Benchmark for orthorhombic GeS (Pnma)

Formation energy. Calculations give -0.257 eV/atom with DFT-r2SCAN, -0.282 eV/atom with r²SCAN-L, -0.239 eV/atom with DFT-HSE06, -0.385 eV/atom with DFT (LDA), -0.339 eV/atom with optB86b-vdW, -0.269 eV/atom with DFT-PBE, -0.25 eV/atom with PET-OMat (a learned potential that was trained on PBE), at its own relaxed structure and not DFT's, -0.241 eV/atom with PET-MAD (a learned potential that was trained on r²SCAN), at its own relaxed structure and not DFT's, -0.237 eV/atom with MS2, -0.308 eV/atom with DFT-PBEsol, -0.557 eV/atom with vdW-DF-C09, -0.305 eV/atom with BEEF-vdW, -0.242 eV/atom with PBE0 and -0.28 eV/atom with r²SCAN+rVV10. Measurements give -69 kJ/mol, or -0.358 eV/atom (formation enthalpy, orthorhombic) and -17 kcal/mol, or -0.369 eV/atom (formation enthalpy, 298 K).

Cohesive energy. Calculations give 3.66 eV/atom with DFT-PBE, 3.55 eV/atom with the RPA on formation and cohesion (on r²SCAN's orbitals), 3.85 eV/atom with r²SCAN+rVV10, 3.78 eV/atom with AFQMC on cohesion (with the RPA's size correction), 3.63 eV/atom with diffusion Monte Carlo, on the r²SCAN+rVV10 structure, 3.55 eV/atom with RPA, on the r²SCAN+rVV10 structure, 3.78 eV/atom with AFQMC, on the r²SCAN+rVV10 structure and 3.67 eV/atom with DFT-r2SCAN. In the lab it is 715 kJ/mol, or 3.71 eV per atom (heats of formation).

Electronic dielectric constant. Calculations give 8.82 with PBE0, 9.2 with DFT-HSE06, 10 with an independent-particle absorption spectrum (r²SCAN+D4, shifted to HSE06's gap), by independent particles, 11.2 with DFT-PBE, 10.62 with r²SCAN+rVV10 and r²SCAN, 10.34 with r²SCAN+rVV10 with independent particles and HSE06's gap, 10.7 with r²SCAN+rVV10, 17.5 with DFT (LDA), 10.3 with r²SCAN+rVV10 with independent particles and HSE06's gap, on the r²SCAN+rVV10 structure, 10.62 with DFT-r2SCAN, 8.64 with r²SCANh, 16.4 with DFT-PBEsol, 10.1 with r²SCAN+rVV10 with independent particles and G0W0's gap, on the r²SCAN+rVV10 structure and 10.6 with r²SCAN, on the r²SCAN+rVV10 structure. In the lab it is 14.8 (along c).

Bulk modulus. Calculations give 31 GPa with r²SCAN+rVV10, 28 GPa with r²SCAN+D4, 23 GPa with DFT-r2SCAN, 45.43 GPa with DFT (LDA), 31.78 GPa with rev-vdW-DF2, 30.67 GPa with optB88-vdW and 30.69 GPa with rVV10. In the lab it is 40.7 GPa (alpha-SnS type).

Density. Calculations give 4.16 g/cm³ with rev-vdW-DF2, 4.1 g/cm³ with HSE06+D3, 4.09 g/cm³ with r²SCAN+D4, 4.2 g/cm³ with vdW-DF3-opt2, 3.912 g/cm³ with rVV10, 4.01 g/cm³ with optB88-vdW, 3.95 g/cm³ with DFT-PBE, 3.97 g/cm³ with DFT-HSE06, 3.93 g/cm³ with DFT-r2SCAN, 4.12 g/cm³ with r²SCAN+rVV10, 4.03 g/cm³ with r²SCAN+D3 and 4.2 g/cm³ with optB86b-vdW. In the lab it is 4.24 g/cm³ (orthorhombic, single crystal, calculated from X-ray cell) and 4.2 g/cm³ (orthorhombic, B16 type).

Direct gap. Calculations give 1.32 eV with r²SCAN+D4, 1.84 eV with G0W0 from r²SCAN, on the r²SCAN+rVV10 structure, 1.36 eV with DFT-r2SCAN, 1.83 eV with GW (G0W0 from r²SCAN), 1.78 eV with HLE16, 1.05 eV with DFT (LDA), 1.53 eV with GW (G0W0 from PBE), 1.78 eV with DD-RSH-CAM, 1.71 eV with DFT-HSE06, 1.29 eV with r²SCAN+rVV10, 1.53 eV with GW (G0W0 from PBEsol), 1.39 eV with optB88-vdW, 1.07 eV with DFT-PBEsol and 2.54 eV with PBE0. In the lab it is 1.59 eV (smallest direct gap, single crystal, 295 K, photoreflectance).